First-principles data

According to GGA-PBEsol, Bi2FeAlO6 (R3) has an a-axis lattice constant of 5.474 Å, a length of lattice vector c of 13.55 Å, a crystal density of 8.451 g/cm^3, an average nearest-neighbor distance of 1.996 Å, a distance from iron to the closest atom in its first coordination shell of 1.944 Å and a longest center-to-vertex distance in the Fe coordination polyhedron of 2.139 Å.
At the r2SCAN+rVV10 level, B$_2$NP (P$\bar{6}$m2, #187) (at p = 1.5 GPa) shows an a-axis lattice constant of 2.902 Å, a length of lattice vector c of 6.892 Å, a crystal density of 2.200 g/cm^3, an average nearest-neighbor distance of 1.676 Å, a distance from nitrogen to the closest atom in its first coordination shell of 1.676 Å and a longest center-to-vertex distance in the N coordination polyhedron of 1.676 Å.
According to rVV10, LuSnPBr (R3m, #160) has an a-axis lattice constant of 3.875 Å, a length of lattice vector c of 25.89 Å, a crystal density of 5.986 g/cm^3, an average nearest-neighbor distance of 2.809 Å, a distance from bromine to the closest atom in its first coordination shell of 2.923 Å and a longest center-to-vertex distance in the Br coordination polyhedron of 2.923 Å.
According to GGA-PBEsol, Ti$_2$TaNbRu$_4$ (P4/mmm, #123) (-1% isotropic strain within the (001) plane) has an a-axis lattice constant of 4.332 Å, a length of lattice vector c of 6.290 Å, a crystal density of 10.89 g/cm^3, an average nearest-neighbor distance of 2.672 Å, a distance from ruthenium to the closest atom in its first coordination shell of 2.668 Å and a longest center-to-vertex distance in the Ru coordination polyhedron of 2.685 Å.
At the r2SCAN meta-GGA level, K$_2$SnGeCl$_6$ (Pm, #6) shows an a-axis lattice constant of 5.713 Å, a unit-cell edge length b of 6.978 Å, a length of lattice vector c of 7.844 Å, a crystal density of 2.664 g/cm^3, an average nearest-neighbor distance of 2.583 Å and a conventional unit-cell parameter β of 106.0 °.
At the GGA-PBE level, CuO (P4$_2$/mmc, #131) (+3% isotropic strain within the (001) plane) shows an a-axis lattice constant of 3.047 Å, a length of lattice vector c of 5.070 Å, a crystal density of 5.612 g/cm^3, an average nearest-neighbor distance of 1.982 Å, a distance from copper to the closest atom in its first coordination shell of 1.982 Å and a longest center-to-vertex distance in the Cu coordination polyhedron of 1.982 Å. Measurements on unstrained CuO (monoclinic, C2/c) find a density of 6.4 g/cm³ (298 K).
At the GGA-PBEsol level, ZrTaSiGe (Pmm2, #25) (-0.5% isotropic strain within the (010) plane) shows an a-axis lattice constant of 3.706 Å, a unit-cell edge length b of 7.678 Å, a length of lattice vector c of 4.749 Å, a crystal density of 9.165 g/cm^3, an average nearest-neighbor distance of 2.651 Å and a distance from zirconium to the closest atom in its first coordination shell of 2.709 Å.
At the GGA-PBE level, FePtNi$_6$ (P4/mmm, #123) shows an a-axis lattice constant of 3.606 Å, a length of lattice vector c of 7.176 Å, a crystal density of 10.73 g/cm^3 and an average nearest-neighbor distance of 2.505 Å.
At the DFT-LDA level, tetragonal GeHf$_{2}$S$_{8}$Zr (P-42m) (at 5 GPa) shows an a-axis lattice constant of 5.996 Å, a length of lattice vector c of 6.031 Å, a crystal density of 5.952 g/cm^3, an average nearest-neighbor distance of 2.372 Å and an average nearest-neighbor distance at the 4-coordinate Ge site of 2.235 Å.
According to GGA-PBEsol, BaSrTi$_2$O$_6$ (P4/mmm, #123) (under uniaxial strain of -0.8% in the [110] direction) has an a-axis lattice constant of 3.924 Å, a length of lattice vector c of 7.885 Å, a crystal density of 5.698 g/cm^3, an average nearest-neighbor distance of 2.115 Å, a distance from oxygen to the closest atom in its first coordination shell of 1.932 Å and a longest center-to-vertex distance in the O coordination polyhedron of 2.010 Å.
At the GGA-PBEsol level, Pt4SiGe3 (Pm) (at 6 GPa) shows an a-axis lattice constant of 5.650 Å, a unit-cell edge length b of 3.641 Å, a length of lattice vector c of 5.974 Å, a crystal density of 13.87 g/cm^3, an average nearest-neighbor distance of 2.453 Å and an average nearest-neighbor distance at the 10-coordinate Pt site of 2.690 Å.
According to GGA-PBEsol, NbWGeSi$_3$ (Amm2, #38) (+2.4% isotropic strain within the (100) plane) has an a-axis lattice constant of 4.577 Å, a unit-cell edge length b of 4.714 Å, a length of lattice vector c of 8.268 Å, a crystal density of 8.073 g/cm^3, an average nearest-neighbor distance of 2.658 Å and a distance from niobium to the closest atom in its first coordination shell of 2.652 Å.
At the r2SCAN meta-GGA level, ordered Si$_{0.5}$Ge$_{0.125}$Sn$_{0.375}$ (Cm, #8) shows an a-axis lattice constant of 8.339 Å, a unit-cell edge length b of 8.275 Å, a length of lattice vector c of 5.918 Å, a crystal density of 4.400 g/cm^3, an average nearest-neighbor distance of 2.486 Å and a conventional unit-cell parameter β of 90.16 °.
At the GGA-PBE level, a sheet of SnSTe shows an a-axis lattice constant of 3.881 Å, an average nearest-neighbor distance of 2.748 Å and a thickness excluding van der Waals radii of 3.322 Å.
At the GGA-PBE level, InGa2N3 (Cm) (+2% biaxial strain in the (100) plane) shows an a-axis lattice constant of 12.13 Å, a unit-cell edge length b of 3.395 Å, a length of lattice vector c of 8.145 Å, a crystal density of 6.099 g/cm^3, an average nearest-neighbor distance of 2.015 Å and a distance from nitrogen to the closest atom in its first coordination shell of 1.970 Å.
At the r2SCAN meta-GGA level, BaSrMn2O6 (P-6m2) (spins ferromagnetic) shows an a-axis lattice constant of 5.588 Å, a length of lattice vector c of 4.860 Å, a crystal density of 5.442 g/cm^3 and an average nearest-neighbor distance of 2.081 Å.
According to GGA-PBEsol, Hf$_3$Zr$_3$SiC$_2$N$_3$ (Cm, #8) (-0.8% isotropic strain within the (001) plane) has an a-axis lattice constant of 5.743 Å, a unit-cell edge length b of 9.932 Å, a length of lattice vector c of 5.774 Å, a crystal density of 9.663 g/cm^3, an average nearest-neighbor distance of 2.242 Å and a distance from carbon to the closest atom in its first coordination shell of 2.288 Å.
At the r2SCAN meta-GGA level, TaNb$_4$VN$_6$ (P$\bar{6}$, #174) (under uniaxial strain of +1% in the [1$\bar{1}$00] direction) shows an a-axis lattice constant of 5.213 Å, a length of lattice vector c of 5.723 Å, a crystal density of 8.537 g/cm^3, an average nearest-neighbor distance of 2.073 Å, a distance from niobium to the closest atom in its first coordination shell of 2.035 Å and a longest center-to-vertex distance in the Nb coordination polyhedron of 2.154 Å.
At the GGA-PBEsol level, InGaPAs (Pm, #6) (+2.4% isotropic strain within the (100) plane) shows an a-axis lattice constant of 5.605 Å, a unit-cell edge length b of 4.165 Å, a length of lattice vector c of 8.370 Å, a crystal density of 4.936 g/cm^3, an average nearest-neighbor distance of 2.444 Å and a distance from indium to the closest atom in its first coordination shell of 2.546 Å.
According to PBE+D3(BJ), TaPtS$_4$ (C2/m, #12) (at p = 4 GPa) has an a-axis lattice constant of 11.98 Å, a unit-cell edge length b of 3.444 Å, a length of lattice vector c of 5.874 Å, a crystal density of 7.913 g/cm^3, an average nearest-neighbor distance of 2.414 Å and an average nearest-neighbor distance at the 3-coordinate S site of 2.431 Å.
At the r2SCAN meta-GGA level, In$_4$GaAl$_3$N$_8$ (P3m1, #156) shows an a-axis lattice constant of 3.326 Å, a length of lattice vector c of 21.84 Å, a crystal density of 5.728 g/cm^3 and an average nearest-neighbor distance of 1.972 Å.
According to GGA-PBEsol, HfZr$_2$TiO$_8$ (C222, #21) has an a-axis lattice constant of 5.558 Å, a unit-cell edge length b of 10.38 Å, a length of lattice vector c of 5.564 Å, a crystal density of 5.553 g/cm^3 and an average nearest-neighbor distance of 2.004 Å.
According to GGA-PBE, MnP-type NiGe (+1.5% isotropic strain within the (001) plane) has an a-axis lattice constant of 5.475 Å, a unit-cell edge length b of 3.530 Å, a length of lattice vector c of 5.752 Å, a crystal density of 7.847 g/cm^3, an average nearest-neighbor distance of 2.363 Å and a distance from germanium to the closest atom in its first coordination shell of 2.363 Å. Experiment gives NiGe (Pnma) a = 5.4, b = 3.45, c = 5.85 Å (powder, X-ray diffraction, on the paper's own axes).
According to GGA-PBEsol, YInAlN$_3$ (Imm2, #44) has an a-axis lattice constant of 3.187 Å, a unit-cell edge length b of 4.668 Å, a length of lattice vector c of 9.554 Å, a crystal density of 6.374 g/cm^3 and an average nearest-neighbor distance of 2.174 Å.